DFT results

Compound, Symmetry, Case, experiment, Method, Volume [Å³/atom]
NaLi2AlH6, R3, -, -, DFT (r2SCAN), 9.1
Bi1 F6 Tl1, R-3, -, -, DFT (r2SCAN), 16.6
Bi1 Ca1 Cl1 O2, I4mm, -, -, HSE06+D3, 17.6
ZnGeN2, Pmc21, -, ZnGeN2 (Pna21): volume 11.40 Å³/atom (diffraction), DFT (r2SCAN), 11.3
Ce1 Pt3, Pm-3m, -, -, DFT (r2SCAN), 17.8
Cu3SeS5, Cm, -, -, r2SCAN+rVV10, 17.0
Co1 Ga1 Lu1, P-62m, -, -, DFT (r2SCAN), 16.6
ZrPtBe, P63/mmc, no spin, -, DFT (r2SCAN), 15.7
Ba2 Na3 Se8 V2, P1, -, -, DFT (r2SCAN), 29.5
B2 Cd1 O6 Pt1, R-3, -, -, r2SCAN+rVV10, 10.2
Ag3 Sb1, I4/mmm, -, Ag3 Sb1 (Pmm2): volume 18.69 Å³/atom (diffraction), DFT (r2SCAN), 19.4
Cs2 Ni1 O3, C2/c, -, -, r2SCAN+U, 19.1
zircon thorium germanate, -, -, volume 14.24 Å³/atom (diffraction), r2SCAN+rVV10, 14.3
MgBe3H8, P-4, -, -, DFT (r2SCAN), 9.7
CaYPt, Pnma, -, -, DFT-PBE, 26.4
Ni1 Pt1 Si1, P-62m, spin-restricted, -, DFT (r2SCAN), 13.1
Bi1 Ga1 O3, Cm, -, -, rev-vdW-DF2, 13.2
Mn1 Na2 S4 Tl3, P1, -, -, DFT (r2SCAN), 26.0
Al1 Ce1 Ir2 Si1, P4/nmm, -, -, DFT-PBE, 17.8
K1 Ni2 Se1 Te1, I4mm, -, -, DFT (r2SCAN), 22.1
MgSnN2 (magnesium tin nitride), Pmc21, -, -, DFT (r2SCAN), 13.9
Bi2 F7 Rb1, P-1, -, -, DFT-PBE, 19.6
MnBr2 (manganese bromide), Cm, -, -, r2SCAN+rVV10, 27.1
Pd1 Sr7 Zn1, C2/m, -, -, DFT (r2SCAN), 44.4
Mn2 O4 Tc1, Imma, -, -, r2SCAN+U, 12.0
monoclinic lithium zirconate, -, -, -, DFT-PBE, 10.4
Sr4MnTe5, R-3m, -, -, DFT (r2SCAN), 35.0
LiBS2O8, Pc, -, -, DFT (r2SCAN), 12.7
Ca2 Co1 O4, P21/c, -, -, r2SCAN+U, 11.9
Al1 I7 Te1, Pc, -, volume 45.50 Å³/atom (diffraction), r2SCAN+D4, 46.5
Ni4PdPt, P4/mmm, -, -, DFT (r2SCAN), 12.2
Ca1 Te4 Y2, P-3m1, spin-restricted, -, r2SCAN+rVV10, 34.0